DFT results

LDA predicts that a nanosheet of ordered Sn0.5Ge0.5Se0.25Te0.75 (remark: doubtful: the gap is so narrow that the bands may be inverted) has a m_h* (harmonic average over directions) of 0.104 m0. PBE predicts that orthorhombic FeB (iron monoboride) (Pnma) (nonmagnetic calculation) (remark: doubtful: it includes the strain energy of another functional's geometry) has a relative energy vs. the run started from ferromagnetic order of 147.7 meV per Fe atom. PBEsol gives arsenopyrite (iron arsenic sulfide) (-0.75% biaxial strain parallel to (001)) a cell parameter a of 5.613 Å, a length of lattice vector b of 5.545 Å, a cell parameter along the c axis of 5.685 Å, a crystal density of 6.589 g cm⁻³, a mean distance to the closest neighbouring atom of 2.209 Å and a shortest As–X distance (X in the first shell) of 2.329 Å. As measured, FeAsS (P21/c) has a = 5.761, b = 5.684, c = 5.767 Å (single crystal, 298 K, single-crystal X-ray diffraction, on the paper's own axes). As measured, unstrained FeAsS (arsenopyrite, P21/c) has a density of 6.1 g/cm³ (specific gravity). PBEsol predicts that tetragonal BaPbSn2O6 (P4/mmm) has a calculated energy band gap of 1.06 eV.